| compound | symmetry | system | measured | method | atomic volume [Å³/atom] |
|---|---|---|---|---|---|
| Ga3N2As | P3m1, trigonal | -2% biaxial strain parallel to (10-10) | - | HSEsol | 13.9 |
| monoclinic HfO2 | - | - | volume = 11.53 Å³/atom (diffraction) | GGA-PBEsol | 11.4 |
| Re4S5Se3 | P3m1, trigonal | - | - | HSE06+D3(BJ) | 16.9 |
| AgOsY2C | P4/mmm, tetragonal | - | - | HISS | 19.2 |
| Sn4SiGe5 | R3m | at 2 GPa | - | r²SCAN | 26.4 |
| Al2HF5 | C2, monoclinic | - | - | PET-OMAD-S (machine-learned potential) | 10.9 |
| Li2KSb | R3m, rhombohedral | - | - | BLYP | 32.1 |
| CdPb4STe4 | R3m, rhombohedral | - | - | PBE0 | 31.5 |
| VCu2TeS3 | Cm, monoclinic | +0.75% biaxial strain parallel to (001) | - | vdW-DF-cx | 21.8 |
| MnCr2 | Cmcm, orthorhombic | - | - | CHGNet 0.3.0 (machine-learned potential) | 11.4 |
| Cu3Pt | Pm-3m, cubic | - | - | GGA-PBEsol | 12.3 |
| AuKRbAs | Ama2, orthorhombic | pressurized to 6 GPa | - | PET-OMAD-S (machine-learned potential) | 25.0 |
| Rh2Sc3 | P-3m1, trigonal | - | - | mBEEF | 19.6 |
| W3Te4 | P6_3/m, hexagonal | ε_[1-100] = -3%, uniaxial | - | SOGGA | 22.5 |
| ScPtNiZn | F222 | - | - | r2SCAN+rVV10 | 14.4 |
| La6LuScO2 | Fm-3m | - | - | rMS-RPBEl | 27.1 |
| AlGa3As3Sb | Amm2, orthorhombic | - | - | MACE-MPA-0 (machine-learned potential) | 25.0 |
| BiMgBaH | P3m1, trigonal | - | - | r²SCAN | 26.9 |
| GaCuLa4 | P4/mmm, tetragonal | - | - | GGA-PBEsol | 27.0 |
| Ga2Al5As2Sb5 | R3m | +2.4% uniaxial strain along [0001] | - | Hartree-Fock | 28.9 |
| Cu2Si | Cmcm, orthorhombic | - | - | GGA-PBEsol | 11.8 |
| RhAg2RbF6 | R-3, rhombohedral | - | - | r2SCAN+D3(BJ)-ATM+SOC | 16.3 |
| CdZn3O4 | R3m | -1.6% biaxial strain in the (11-20) plane | - | SevenNet-l3i5 (machine-learned potential) | 13.3 |
| Hf4TeSe3 | C2 | - | - | N12-SX | 20.2 |
| TlPdF3 | Pm-3m | - | - | HSE | 15.9 |
| Ga2ZnSTe3 | P1, triclinic | - | - | r²SCAN | 28.3 |
| V2TaMoGe2 | P4mm, tetragonal | - | - | SG4 | 14.6 |
| MgTiRhIn | F-43m | - | - | GGA-PBEsol | 16.3 |
| Ga3In2P5 | R3m, rhombohedral | - | - | r²SCAN | 22.4 |
| ZnPt2Ir | P4/mmm, tetragonal | - | - | optB88-vdW | 14.9 |
| BiSr2SbO6 | R-3, rhombohedral | pressurized to 8 GPa | - | CHGNet 0.3.0 (machine-learned potential) | 14.3 |
| Zn5MgS2Te4 | P3m1, trigonal | - | - | GGA-PBEsol | 25.7 |